Calculated properties

* K2Y2As2O [No. 139]: DFT-r2SCAN average volume per atom 26.3 Å3/atom
* sodium palladium hydride (Na2PdH2) [No. 139]: r2SCAN with spin-orbit coupling E_inv (r2SCAN, negative for inverted bands) 0.77 eV
* KBrO3 [No. 160]: DFT-HSE06 calculated direct gap E_g^dir 5.60 eV, volumetric mass density 3.10 g/cc, energy above the lowest-energy combination of other phases 210 meV/atom [experiment: density 3.25 g/cm³]
* tetragonal CoSe [No. 129]: DFT-PBE calculated energy band gap 0.00 eV
* baddeleyite TiO2: r2SCAN+rVV10 average volume per atom 9.6 Å3/atom [experiment: volume 8.68 Å³/atom (diffraction)]
* ScRhGeH [No. 129]: PBEsol with the coupling to phonons Sommerfeld coefficient 6.83 mJ/(mol K²)
* Mg3Ti2B10 [P6/mmm]: DFT-r2SCAN ΔE_f -0.55 eV/atom
* barium calcium hydride (BaCaH3) [No. 221]: DFT-r2SCAN average volume per atom 17.6 Å3/atom
* RbZn2SbTe [No. 107]: DFT-HSE06 average volume per atom 30.6 Å3/atom
* magnesium aluminum boride (Mg2AlB6) [No. 191]: DFT-r2SCAN 300 K resistivity of 8-nm-wide square nanowires calculated with the r²SCAN functional 14.5 uOhm cm
* Li3ZnSi2 [R3m]: DFT-r2SCAN magnetic moment per atom 0.00 μ_B/atom
* half-Heusler TaIrSn: r2SCAN+rVV10 volumetric mass density 13.87 g/cc, energy above the lowest-energy combination of other phases -167 meV/atom, cohesion energy 7.08 eV/atom
* Mg3N [P63/mmc]: DFT-PBEsol electrical resistivity at 300 K 13.2 uOhm cm
* intermetallic LuCu2Ga [No. 225]: a learned potential, quasi-harmonic to first order, on a structure that the potential relaxed and DFT didn't linear thermal expansion coefficient α_c at 300 K calculated with a machine learning interatomic potential 16.8 ppm/°C
* SnICl [Pnma]: optB86b-vdW ΔE_f -0.88 eV/atom
* intermetallic RbRh2Bi2 [No. 139]: r2SCAN+rVV10 ΔE_f -0.29 eV/atom